{"formula": "GaZnCoAg", "sg": "F-43m, no. 216", "case": "using the IrCoZnGa cell parameters", "xc": "MS-PBEl", "density of states within about 0.2 eV of the Fermi energy [states/eV per atom]": 0.216, "avg. Fermi velocity v_F [10⁵ m/s]": 9.580, "spin polarization near the Fermi level [%]": 9.38, "largest local spin magnetic moment μ_spin [μB]": 1.421}
{"formula": "Pb2BaO3", "sg": "C2/c, no. 15", "xc": "BEEF-vdW", "electron effective mass m* [m_e]": 0.81}
{"formula": "Ti2Ba3S7", "sg": "I4/mmm, no. 139", "xc": "HISS", "remark": "doubtful", "computed lowest direct bandgap [eV]": 1.156}
{"formula": "MgB2C2", "sg": "Pnnm, no. 58", "xc": "r²SCAN", "remark": "without LO-TO splitting", "highest Γ-point phonon frequency [cm^-1]": 1165}
{"formula": "MnPdLaGe2", "sg": "I-4m2, no. 119", "case": "biaxial ε_∥ = +2%, (110) plane", "xc": "r²SCAN", "out-of-plane strain normal to (110) [%]": -1.601}
{"formula": "La4Ti3O12", "sg": "R-3", "case": "+2.4% biaxial strain in the (11-20) plane", "xc": "r²SCAN+rVV10+SOC", "cell volume per atom [Å3/atom]": 12.6, "measured": "unstrained La4Ti3O12 (R-3): volume = 12.33 Å³/atom (diffraction)"}
{"formula": "SOBr2", "sg": "P21/m", "xc": "HSE06+D3(BJ)", "remark": "without LO-TO splitting", "highest Γ-point phonon frequency [cm^-1]": 1255}
{"formula": "SbNTe", "sg": "P21/c, no. 14", "xc": "PET-OMat-S+D3(BJ) (machine-learned potential)", "remark": "doubtful: it relaxed to a cell whose proportions differ from the given one's by over 8%", "cell volume per atom [Å3/atom]": 33.5}
{"formula": "Ta2NbHfGe2", "sg": "Cmcm, no. 63", "xc": "rev-vdW-DF2", "density of states within about 0.4 eV of the Fermi energy [states/eV per atom]": 0.482}
{"formula": "IrNiMg2", "sg": "Fm-3m, no. 225", "xc": "SCAN+rVV10", "formation energy per atom [eV/atom]": -0.31}
{"formula": "Zn2Au2LaMg", "sg": "P-3m1, no. 164", "xc": "PBEsol", "formation energy per atom [eV/atom]": -0.55}
{"formula": "ThRb2Cl4IBr", "sg": "Cm, no. 8", "case": "using the Cs2ThCl4IBr cell parameters", "xc": "HSE06", "mean nearest-neighbour distance [angstrom]": 2.926, "avg. 1NN shell distance (Rb site) [angstrom]": 3.950}
{"formula": "Cd3Ag", "sg": "Cmmm", "xc": "HISS", "density of states within about 0.2 eV of the Fermi energy [states/eV per atom]": 0.228, "avg. Fermi velocity v_F [10⁵ m/s]": 12.87}
{"formula": "ordered Ba0.25Sr0.75S", "sg": "P4/mmm, no. 123", "xc": "GLLB-SC", "computed bandgap [eV]": 4.66}
{"formula": "CdLi2SiTe4", "sg": "I-42m, no. 121", "xc": "r²SCAN", "cell volume per atom [Å3/atom]": 30.6}
{"formula": "Ir2TaTi5", "sg": "P-4m2, no. 115", "xc": "LDA", "remark": "doubtful: it includes the strain energy of another functional's geometry", "formation energy per atom [eV/atom]": -0.58}
{"formula": "In3Rh2Ru", "sg": "P4/mmm, no. 123", "xc": "HSE06", "computed bandgap [eV]": 0.00}
{"formula": "CoAuK2O4", "sg": "Pm, no. 6", "xc": "r²SCANh", "largest local spin magnetic moment μ_spin [μB]": 1.714}
{"formula": "Ti3N", "sg": "R-3c, no. 167", "xc": "PBEsol", "lowest zone-centre optic mode frequency (negative when imaginary) [cm^-1]": 154.7}
{"formula": "TlBi2O4F", "sg": "C2/m, no. 12", "xc": "r²SCAN", "cell volume per atom [Å3/atom]": 14.7}
{"formula": "AgNCO", "sg": "Cmcm", "xc": "r²SCAN+D3(BJ)", "remark": "doubtful", "unit-cell parameter a [angstrom]": 3.679, "measured": "a = 3.88, b = 10.752, c = 5.804 Å (crystal structure redetermination, on the paper's own axes)"}
{"formula": "Ga2AgHf3", "sg": "P4/mmm, no. 123", "xc": "r²SCAN+D3(BJ)", "density of states within about 0.2 eV of the Fermi energy [states/eV per atom]": 0.656}
{"formula": "ordered Fr2Se0.5S2.5", "sg": "Cm, no. 8", "xc": "PET-MAD-S 1.6 (machine-learned potential)", "formation energy per atom [eV/atom]": -0.94}
{"formula": "AlPdSrSi2", "sg": "I-4m2, no. 119", "xc": "r²SCAN", "mass density [g/cc]": 4.938, "mean nearest-neighbour distance [angstrom]": 2.632, "unit-cell parameter a [angstrom]": 4.199, "unit-cell parameter c [angstrom]": 10.57, "average nearest-neighbor distance at the 16-coordinate Sr site [angstrom]": 3.293}
{"formula": "PdRhAs", "sg": "F-43m, no. 216", "xc": "vdW-DF3-opt1", "density of states within about 0.2 eV of the Fermi energy [states/eV per atom]": 0.628, "avg. Fermi velocity v_F [10⁵ m/s]": 4.062, "Hill-averaged shear modulus G_H [GPa]": 17.84, "Hill Young's modulus E_H [GPa]": 51.79, "elastic stiffness coefficient c11 [GPa]": 182.0, "elastic stiffness coefficient c12 [GPa]": 177.2}
{"formula": "thallium(III) oxychloride (TlOCl)", "sg": "Pmmn, no. 59", "xc": "rev-vdW-DF2", "cell volume per atom [Å3/atom]": 21.4}
{"formula": "PdSr2H4", "sg": "I4/mmm, no. 139", "xc": "MACE-MPA-0 (machine-learned potential)", "remark": "without LO-TO splitting", "highest Γ-point phonon frequency [cm^-1]": 1783}
{"formula": "Mo4HfSc", "sg": "F-43m, no. 216", "case": "at 10 GPa", "xc": "PET-OMat-S (machine-learned potential)", "cell volume per atom [Å3/atom]": 17.2}
{"formula": "AlInPSb", "sg": "R3m, no. 160", "xc": "vdW-DF3-opt2", "remark": "doubtful: it includes the strain energy of another functional's geometry", "formation energy per atom [eV/atom]": -0.18}
{"formula": "In2Mg2S2Se3", "sg": "P-3m1, no. 164", "xc": "PET-OMat-S+D3(BJ) (machine-learned potential)", "remark": "without LO-TO splitting", "highest Γ-point phonon frequency [cm^-1]": 419}
{"formula": "TiHf2SiC4", "sg": "P3m1, no. 156", "case": "at 8 GPa", "xc": "PBE0", "computed bandgap [eV]": 2.26}
{"formula": "BiAgRb2", "sg": "Cmcm, no. 63", "xc": "PBEsol", "Θ_D (elastic) [K]": 112.6}